[MACE-MPA-0 (machine-learned potential)] trigonal Zr10AlPb6Sn [P-31m]: arithmetic mean of the Voigt and Reuss shear moduli = 60.37 GPa, VRH-averaged elastic modulus E = 152.7 GPa, elastic constant C11 = 204.3 GPa, elastic constant C12 = 78.97 GPa, elastic constant C13 = 59.95 GPa, elastic constant C33 = 172.1 GPa
[DFT (PBEsol)] orthorhombic HfTiNbN3 [Imm2]: ΔE_f = -1.72 eV atom⁻¹
[MACE-MPA-0 (machine-learned potential)] ZrTaSi2 [Pm]: arithmetic mean of the Voigt and Reuss shear moduli = 101.4 GPa, VRH-averaged elastic modulus E = 254.4 GPa, Hill-averaged Poisson ratio = 0.255, polycrystalline longitudinal sound velocity = 6.085 km s⁻¹, polycrystalline transverse sound velocity = 3.491 km s⁻¹, θ_D^el = 454.6 K
[Stillinger-Weber (force field)] Hg2SSe [P3m1] (remark: without LO-TO splitting): highest-frequency Γ mode without LO–TO splitting = 341 1/cm
[PBE+D3(BJ)] monoclinic ScTaCl8 [P2], +2% isotropic strain within the (001) plane: strain-induced change in total energy = 2.144 meV/atom, mean in-plane normal stress in the tension-positive convention = 0.603 GPa
[PW91] rhombohedral AuCuSn2 [R-3], -1% isotropic strain within the (0001) plane: average volume per atom = 21.7 Å³/atom
[DFT (PBEsol)] Ba2FeTeO6 [I4/mmm]: magnetic moment per atom = 0.42 μ_B/atom
[PBE+D3(BJ)] LiAlSn2P4 [I-4], at 1.5 GPa: average volume per atom = 22.0 Å³/atom
[DFT-LDA] HgZn2Sn [F-43m]: average volume per atom = 19.6 Å³/atom
[DFT (PBEsol)] hexagonal Cu3O2Se [P-6m2], under 2.5 GPa pressure: volume change = -2.138 %
[DFT (PBEsol)] orthorhombic TaNbN2 [Imm2]: electron effective mass m* = 0.45 m_e
[DFT-LDA] trigonal AlB3N2P2 [P3m1]: average volume per atom = 9.7 Å³/atom
[r2SCAN meta-GGA] ThIr5 [P6/mmm]: average volume per atom = 17.6 Å³/atom; vs experiment: volume 17.51 Å³/atom (diffraction)
[B3LYP] tetragonal Ga3As2Sb [I-4m2]: computed E_g (direct) = 1.043 eV
[DFT (PBE)] tetragonal SnF2 (stannous fluoride) [P41212], under uniaxial strain of -0.8% in the [100] direction: c-axis lattice parameter = 8.590 Å, D_calc = 4.349 g/cc, mean nearest-neighbor separation = 2.120 Å, distance from tin to the closest atom in its first coordination shell = 2.120 Å, distance from tin to the furthest atom in its first coordination sphere = 2.368 Å, mean transverse strain ε_trans = 0.284 %; vs experiment: unstrained SnF2 (monoclinic, C2/c): density 4.875 g/cm³ (single crystal, 293 K, X-ray)
[r2SCAN meta-GGA] tetragonal AlSb (aluminum antimonide) [P4/mmm] (remark: doubtful: it includes the strain energy of another functional's geometry): ΔE_f = 0.34 eV atom⁻¹; vs experiment: AlSb (zincblende, F-43m): formation enthalpy -50.4 kJ/mol (298.15 K)
[rev-vdW-DF2] Ge2SeTe, two-dimensional (2D) nanosheet (remark: doubtful): electron effective mass m* = 0.37 m_e
[DFT (PBEsol)] orthorhombic MnCoB4 [Pmm2]: distance from manganese to the furthest atom in its first coordination sphere = 2.110 Å
[PET-OMat-S (machine-learned potential)] orthorhombic NbTi3Si8 [Pmm2], under uniaxial strain of +2% in the [100] direction: average volume per atom = 14.7 Å³/atom
[PBE+D3(BJ)] β-gallium selenide, sheared by +2.25% between the [1-100] and [0001] axes: mean nearest-neighbor separation = 2.459 Å, distance from selenium to the closest atom in its first coordination shell = 2.475 Å, distance from selenium to the furthest atom in its first coordination sphere = 2.477 Å
[MACE-MPA-0 (machine-learned potential)] rhombohedral Mg6ZnO7 [R-3m], under uniaxial strain of +2% in the [11-20] direction: average volume per atom = 9.8 Å³/atom
[DFT (PBEsol)] orthorhombic Fe3CoB4 [C222]: ΔE_f = -0.44 eV atom⁻¹
[DFT (PBE)] orthorhombic InGaPSb [Pmm2]: K_0 = 50 GPa
[DFT (PBE)] tetragonal MnAu2 [I4/mmm]: magnetic moment per atom = 1.35 μ_B/atom; vs experiment: saturation moment per atom 1.16 μB (tetragonal, in a saturating field, field-induced ferromagnetic state, extrapolated to infinite field and 0 K, magnetization)
[PET-OMat-S (machine-learned potential)] hexagonal BaLi2 [P6/mmm]: arithmetic mean of the Voigt and Reuss shear moduli = 4.28 GPa, VRH-averaged elastic modulus E = 11.14 GPa, elastic constant C11 = 17.99 GPa, elastic constant C12 = 7.27 GPa, elastic constant C13 = 8.91 GPa, elastic constant C33 = 8.33 GPa
[r2SCAN meta-GGA] CuO [Fm-3m]: average volume per atom = 9.2 Å³/atom; vs experiment: CuO (C2/c): volume 10.13 Å³/atom (diffraction)
[MACE-MPA-0 (machine-learned potential)] tetragonal InGaS3 [I4/mcm]: ΔE_f = -0.14 eV atom⁻¹
[PET-MAD-S 1.6 (machine-learned potential)] Sn4S5Se2Te [Cm], +0.75% biaxial strain in the (001) plane: strain-induced change in total energy = 0.861 meV/atom, mean in-plane normal stress in the tension-positive convention = 0.700 GPa
[DFT (PBEsol)] trigonal Fe3Co10Pt [P3m1], +1% isotropic strain within the (0001) plane: density of states within about 0.4 eV of the Fermi energy = 1.185 states/eV per atom, near-E_F spin polarization = -43.43 %, largest single-site spin moment (m_max) = 2.430 μ_B, strain-induced change in total energy = 3.034 meV/atom, mean in-plane normal stress in the tension-positive convention = 4.305 GPa
[DFT (PBE)] rhombohedral CoAl (cobalt aluminide) [R-3m], AFM, alternating (11-20) planes: average volume per atom = 12.2 Å³/atom
[DFT (PBEsol)] cubic Ag2O [Pn-3m]: average volume per atom = 17.4 Å³/atom; vs experiment: volume 17.98 Å³/atom (diffraction)
[r2SCAN+rVV10] CrCoAs [P4/nmm], +4.5% biaxial strain in the (001) plane: magnetic moment per atom = 1.23 μ_B/atom